| compound | symmetry | system | functional | remark | result | experiment |
|---|---|---|---|---|---|---|
| monoclinic ZnCd3TeSe2S | Cm | - | DFT-r2SCAN | - | D_calc 5.374 g/cm3; average distance from each atom to its closest neighbor 2.513 Å; lattice parameter a 8.572 Å; unit-cell edge length b 8.554 Å; c-axis length 6.070 Å; cell angle beta (conventional cell) 90.63 ° | - |
| rhombohedral MgCdSSe | R3m | (11-20) face, 4.2 Å thick | DFT-PBEsol | - | E_vac − E_CBM 3.65 eV | - |
| orthorhombic Ag2CuSn | Pmn2_1 | (100) face, 9.2 Å thick | DFT-PBEsol | - | average distance from each atom to its closest neighbor 2.766 Å; distance between the top and bottom atomic planes of the slab 7.130 Å; shortest interatomic distance d_min 2.666 Å | - |
| hexagonal PdNiSi | P-62m | (10-10) face, 5.3 Å thick | DFT-PBE | - | surface energy γ 1.70 J/m^2 | - |
| tetragonal TaVN | P4/nmm | (100) face, 7.6 Å thick | DFT-r2SCAN | - | DOS near E_F (about ±0.2 eV) 0.678 states/eV per atom | - |
| M'-YTaO4 | P2/c | (010) surface, 16.3 Å film | AM05 | doubtful: it includes the strain energy of another functional's geometry | surface energy γ 0.70 J/m^2 | - |
| rhombohedral CdZnSSe | R3m | (11-20) face, 4.1 Å thick | DFT-PBEsol | - | IP 5.90 eV | - |
| monoclinic Hf2Nb3CN4 | Cm | - | DFT-PBEsol | - | atomic volume 11.0 Å³/atom | - |
| A15 Nb3Ge | Pm-3n | - | DFT-r2SCAN | doubtful | DOS near E_F (about ±0.4 eV) 0.970 states/eV per atom | - |
| trigonal Cs3BiSbBr9 | P3m1 | - | DFT-PBEsol | - | formation energy from the elements -1.37 eV per atom | - |
| bct In | - | (101) face, 16.6 Å thick | DFT-PBEsol | - | workfunction 3.91 eV | In (I4/mmm): work function = 4.12 eV |
| rhombohedral NaTaN2 | R-3m | neutral N vacancy (V_N), 28-atom supercell, elemental reference states | MS2 | doubtful: it includes the strain energy of another functional's geometry | formation enthalpy 2.94 eV | - |
| monoclinic BaAu2PbO4 | C2/m | (010) face, 5.7 Å thick | DFT-PBE | - | computed electronic band gap 0.00 eV | - |
| cubic GdPt3 | Pm-3m | (111) face, 4.7 Å thick | DFT-PBEsol | - | workfunction 4.00 eV | - |
| cubic MnZn | Pm-3m | Ga-on-Zn substitution (Ga_Zn), 25% Ga doping | DFT-PBE | - | DOS near E_F (about ±0.4 eV) 0.619 states/eV per atom; degree of spin polarisation around E_F -45.17 %; total magnetic moment per cell 10.27 Bohr magnetons; highest spin magnetic moment among all atomic sites 2.524 Bohr magnetons | - |
| β-CsCl | - | (001) face, 13.8 Å thick | HSE06@PBE | - | E_vac − E_CBM 0.86 eV | - |
| InS | - | P-on-S substitution (P_S) in a sheet, 5.56% P doping | DFT-HSE06 | - | IP 6.57 eV | - |
| monoclinic Re2SiGe | P2_1 | (100) face, 14.6 Å thick | PET-OMat-S (machine-learned potential) | - | surface energy γ 1.75 J/m^2 | - |
| YNi | - | (001)-oriented film, thickness ≈ 11 Å, Cr substituted for the outermost Ni | DFT-PBEsol | - | average distance from each atom to its closest neighbor 2.657 Å; vertical distance between the top and bottom atoms 9.910 Å; nearest-neighbour separation between a substitutional atom and the host film 2.511 Å | - |
| tetragonal Ca2TiSnO6 | P4/mmm | - | rSCAN | doubtful | hole effective mass (harmonic mean over directions) 1.159 m₀ | - |
| YCI | C2/m | sheet, 2 layers | DFT (LDA) | - | DOS near E_F (about ±0.2 eV) 0.278 states/eV per atom | - |
| orthorhombic Ta3NbO10 | Amm2 | neutral Ta vacancy (V_Ta) (site 1 of 3), simulation box of 28 atoms | DFT-PBEsol | - | total magnetic moment per cell 5 Bohr magnetons | - |
| orthorhombic Si3C | Fmm2 | - | MEAM (force field) | doubtful: it relaxed to a cell whose proportions differ from the given one's by over 8% | Γ-point frequency of the computational cell's topmost phonon branch 940.4 cm⁻¹; ΔE_mix vs. I4/mmm Si and I4/mmm C 197.3 meV atom⁻¹ | - |
| PtBi2 | P31m | neutral Bi vacancy (site 3 of 3), 27-atom cell, Pt-rich | DFT-r2SCAN | - | formation enthalpy 0.90 eV | - |